Simulation summary

Formula & Space group & System & Functional & Volume [Å3/atom] & experiment \\
\hline
HfSiO4 & F-43m, No. 216 & at 1.5 GPa & PET-OMat-S (machine-learned potential) & 23.0 & HfSiO4 (I41/amd) at ambient pressure: volume = 10.73 Å³/atom (diffraction) \\